DFT results

With HSE06, we obtain for AgAlSiSe4 [I-4] a calculated minimum vertical band gap of 3.236 eV.
With HSE06, we obtain for SrTe [P63/mmc] (at 4.5 GPa) (remark: without LO-TO splitting) a highest optical phonon frequency at Γ of 182 cm⁻¹.
Calculations on Zr2GaBi3 [P-4m2] with PBEsol yield a B_0 of 87 GPa.
Calculations on Sc2InC [R-3m] with PBEsol (remark: without LO-TO splitting) yield a highest optical phonon frequency at Γ of 503 cm⁻¹.
With r2SCAN, we obtain for SbTe [I4/mmm] a cell volume per atom of 32.0 Å³ per atom.
Calculations on SrAg [Pm-3m] with TM yield a calculated energy band gap of 0.00 eV.
Calculations on Pd3Zn [Pm-3m] (+0.75% biaxial strain in the (001) plane) with HSE06 yield a DOS near E_F (about ±0.2 eV) of 0.749 states/eV per atom, an average Fermi velocity of 4.475 10⁵ m/s, a strain energy of -0.459 meV/atom and an average in-plane normal stress (+ tensile, − compressive) of -0.505 GPa.
Calculations on HfCuGa5 [P4/mmm] with HSE06 yield a B_0 of 93 GPa.
With LDA, we obtain for YBiO3 [R3c] a cell volume per atom of 15.0 Å³ per atom.
With PBEsol, we obtain for CsSrTlI6 [P312] a cell volume per atom of 51.8 Å³ per atom.
With r2SCAN, we obtain for NbS [P-6m2] (-2% biaxial strain in the (10-10) plane) a DOS near E_F (about ±0.2 eV) of 0.575 states/eV per atom, an average Fermi velocity of 5.863 10⁵ m/s, a strain energy of 14.58 meV/atom and an average in-plane normal stress (+ tensile, − compressive) of -7.713 GPa.
Calculations on CrFe4Ni [F-43m] with PET-OMat-S (machine-learned potential) yield a longitudinal wave velocity of the polycrystalline aggregate of 5.778 km s⁻¹, a v_t (polycrystal) of 3.509 km s⁻¹ and a θ_D from the mean sound velocity of 508.4 K.
Calculations on Hg7S6Se [R3m] with PET-OMAD-S+D3(BJ) (machine-learned potential) yield a C44 of 10.35 GPa, a Hill-averaged Poisson ratio of 0.408, a longitudinal wave velocity of the polycrystalline aggregate of 3.139 km s⁻¹, a v_t (polycrystal) of 1.235 km s⁻¹ and a θ_D from the mean sound velocity of 142.5 K.
With r2SCAN, we obtain for AlInGaBAs4 [Pm] (at 1.5 GPa) a calculated energy band gap of 0.58 eV.
With HSE06, we obtain for WO3 [P-421m] a calculated energy band gap of 2.52 eV. Experiment gives WO3 (P21/c) a band gap of 2.76 eV.
With LDA, we obtain for ScAl3N4 [P3m1] (+1% biaxial strain in the (0001) plane, other dimensions held) a strain energy of 3.008 meV/atom and an average in-plane normal stress (+ tensile, − compressive) of 4.409 GPa.
With PBEsol, we obtain for HgZn2SeTe2 [Imm2] (+1% uniaxial strain along [010]) a cell volume per atom of 28.2 Å³ per atom.
Calculations on Sc3Ti3Ru2Al4 [I4/mmm] (+6.75% shear strain between [100] and [001]) with r2SCAN (remark: without LO-TO splitting) yield a highest optical phonon frequency at Γ of 372 cm⁻¹.
Calculations on Th2NBiO [P3m1] with r2SCAN yield a mass per unit volume of 10.55 g/cm3, an avg. NN distance r_NN of 2.531 Å, a lattice constant a of 4.125 Å, a c lattice constant of 7.510 Å and an average of the 12 shortest interatomic distances from the Bi site of 3.519 Å.
Calculations on Hf2SiGeO8 [I-4m2] with PBEsol (remark: without LO-TO splitting) yield a highest optical phonon frequency at Γ of 968 cm⁻¹.
With PBEsol, we obtain for MgCdSn2P4 [I-4] a lowest ω_opt(Γ) (< 0 if imaginary) of 66.18 cm⁻¹.
With GAM, we obtain for Pb2AlTaO6 [Fm-3m] (at 3 GPa) (remark: without LO-TO splitting) a highest optical phonon frequency at Γ of 784 cm⁻¹.
With HSE06, we obtain for BaAl2S2Se2 [Cccm] a calculated energy band gap of 4.33 eV.
With SCAN+rVV10, we obtain for Nb4Mo3Pt [Pmmm] a DOS near E_F (about ±0.4 eV) of 0.652 states/eV per atom.
With vdW-DF-cx, we obtain for antipolar orthorhombic ZrO2 a calculated minimum vertical band gap of 3.875 eV. When ZrO2 (monoclinic, P21/c) is measured, the smallest direct gap is 5.3 eV (electron energy loss spectroscopy).
With HSE06, we obtain for RbAsS2 [Cc] (+2% biaxial strain in the (010) plane, other dimensions held) a calculated minimum vertical band gap of 2.855 eV.
Calculations on MgCdZn3Se5 [Imm2] with PBEsol (remark: without LO-TO splitting) yield a highest optical phonon frequency at Γ of 325 cm⁻¹.
With rVV10, we obtain for CuSiO3 [Pmma] (-3% uniaxial strain along [010]) (remark: not the ground state) a largest local spin magnetic moment μ_spin of 0.662 Bohr magnetons, a strain energy of 10.99 meV/atom and a uniaxial normal stress (compression negative) of -9.973 GPa.
With PBE0, we obtain for K2BiIO6 [Fm-3m] a calculated minimum vertical band gap of 4.019 eV.
With r2SCAN+SOC, we obtain for Al7P4As3 [R3] a calculated energy band gap of 1.80 eV.
With r2SCAN+rVV10, we obtain for Ga3AlP2Sb2 [R3m] (-2.4% uniaxial strain along [11-20]) a cell volume per atom of 24.0 Å³ per atom.
Calculations on LaNi2Ge2 [I4/mmm] with SevenNet-0 (machine-learned potential) yield a cell volume per atom of 17.6 Å³ per atom.